Calculated properties

Sc$_{2}$O$_{2}$Te (space group P$\bar{3}$m1, no. 164) by PBEsol+SOC -> theoretical E$_{g}$ 0.00 eV
Ti4GaSn (space group P-6m2) by PET-MAD-S 1.6 (machine-learned potential) (remark: without LO-TO splitting) -> highest phonon wavenumber at q = 0 (without LO–TO splitting) 307 cm⁻¹
Sn3Pb5O12 (space group P1) by DFT-r2SCAN -> lattice parameter a 5.545 Å, cell parameter along the b axis 7.532 Å, length of lattice vector c 7.752 Å, mass density 8.838 g/cm3, average nearest-neighbor distance ⟨d$_{NN}$⟩ 2.120 Å, smallest first-neighbour distance of oxygen 2.009 Å
MgSc$_{2}$Sn (space group P4/mmm, no. 123) by DFT-r2SCAN -> DOS within ~0.2 eV of E$_{F}$ 1.003 states/eV per atom, average v$_{F}$ 2.789 10⁵ m/s, isotropic shear modulus μ (Hill approximation) 41.29 GPa, VRH Young's modulus 102.8 GPa, C$_{11}$ 117.8 GPa, C$_{12}$ 25.26 GPa
zincblende cadmium(II) selenide, biaxially strained by +1% in the (110) plane by PBE0 -> theoretical lowest direct bandgap 1.801 eV [measured: unstrained CdSe (zincblende, F-43m): band gap = 1.7 eV (300 K)]
zinc tin diphosphide (ZnSnP$_{2}$) (space group P$\bar{4}$m2, no. 115), at p = 2 GPa by PET-OMat-S (machine-learned potential) -> isotropic average of the lattice thermal conductivity tensor at 300 K 50.48 W/m·K, lattice contribution to the thermal conductivity normal to the c axis at 300 K 52.68 W/m·K, phonon thermal conductivity along the c-axis at 300 K 46.08 W/m·K, directionally averaged lattice thermal conductivity at 300 K without isotope scattering 60.35 W/m·K [measured: ZnSnP2 (I-42d) at ambient pressure: thermal conductivity = 4.2 W/(m K) (polycrystal, 300 K, flash thermal diffusivity)]
PdCuSb$_{2}$ (space group P$\bar{3}$m1, no. 164) by DFT-PBEsol (remark: doubtful) -> average v$_{F}$ 7.055 10⁵ m/s
KRb4CuO2Se (space group P4/mmm) by DFT-PBEsol (remark: without LO-TO splitting) -> highest phonon wavenumber at q = 0 (without LO–TO splitting) 626 cm⁻¹
RbGeP (space group R3m, no. 160) by OFR2 -> hole effective mass m$_{h}$* harmonically averaged over directions 0.304 m_e
In3NAs2 (space group P3m1), +3% uniaxial strain along [0001] by DFT-HSE06 -> theoretical E$_{g}$ 0.00 eV
TaW2MoAs4 (space group Amm2) by DFT-r2SCAN -> average volume per atom 16.4 Å³/atom
Sn$_{2}$Si$_{3}$C$_{4}$Ge (space group P3m1, no. 156), +1% uniaxial deformation along [11$\bar{2}$0], cell otherwise fixed by PET-MAD-S 1.6 (machine-learned potential) (remark: without LO-TO splitting) -> highest phonon wavenumber at q = 0 (without LO–TO splitting) 856 cm⁻¹
rock-salt BaO (space group Fm-3m), at 2 GPa by DFT-r2SCAN -> lattice parameter a 5.498 Å, mass density 6.128 g/cm3, average nearest-neighbor distance ⟨d$_{NN}$⟩ 2.749 Å, smallest first-neighbour distance of barium 2.749 Å, longest Ba–neighbour distance in the first coordination sphere 2.749 Å, relative change in volume ΔV/V$_{0}$ -2.461 % [measured: BaO (NaCl type, Fm-3m) at ambient pressure: a = 5.54 Å; BaO (halite, Fm-3m) at ambient pressure: density = 6.09 g/cm³ (calculated from molar volume)]
Mg$_{2}$Cd$_{3}$Se$_{3}$Te$_{2}$ (space group R3m, no. 160), -2.4% axial strain in the [0001] direction by DFT-HSE06 (remark: without LO-TO splitting) -> highest phonon wavenumber at q = 0 (without LO–TO splitting) 318 cm⁻¹
Mg$_{2}$CdZnS$_{4}$ (space group R3m, no. 160) by evGW0@r2SCAN -> theoretical lowest direct bandgap 2.656 eV
nickel monoboride (NiB) (space group P6$_{3}$/mmc, no. 194) by DFT-r2SCAN (remark: without LO-TO splitting) -> highest phonon wavenumber at q = 0 (without LO–TO splitting) 985 cm⁻¹
Fr$_{2}$NbSeI$_{5}$ (space group I4mm, no. 107) by r2SCAN+D3(BJ)-ATM -> electron effective mass m* 0.99 m_e
PtCs2Cl2Br2 (space group Pmm2, no. 25), ε_biax = -3% in the (001) plane by rev-vdW-DF2 -> theoretical lowest direct bandgap 1.542 eV
TlCdRhCl$_{6}$ (space group P312, no. 149) by DFT-HSE06 -> lowest optical phonon frequency at Γ (imaginary shown as negative) 30.08 cm⁻¹
Hf$_{2}$RhAu$_{3}$ (space group P4mm, no. 99), +1% uniaxial deformation along [110], cell otherwise fixed by DFT-HSE06 -> DOS within ~0.2 eV of E$_{F}$ 0.347 states/eV per atom, E$_{strain}$ 1.717 meV atom⁻¹, uniaxial stress (tension positive) 3.050 GPa
AlBP$_{2}$ (space group R3m, no. 160), at p = 6 GPa by N12-SX -> theoretical lowest direct bandgap 2.590 eV
Nb3Au2 (space group I4/mmm), +3% uniaxial strain along [100], other dimensions held by DFT-r2SCAN -> DOS within ~0.2 eV of E$_{F}$ 0.661 states/eV per atom, E$_{strain}$ 11.95 meV atom⁻¹, uniaxial stress (tension positive) 6.884 GPa
CaWF$_{6}$ (space group P312, no. 149) by DFT-r2SCAN -> mass density 4.654 g/cm3, average nearest-neighbor distance ⟨d$_{NN}$⟩ 2.004 Å, lattice parameter a 5.194 Å, length of lattice vector c 5.159 Å, average nearest-neighbor distance at the 6-coordinate Ca site 2.261 Å
Na$_{2}$AlF$_{5}$ (space group P4/mmm, no. 123) by DFT-r2SCAN -> theoretical E$_{g}$ 6.97 eV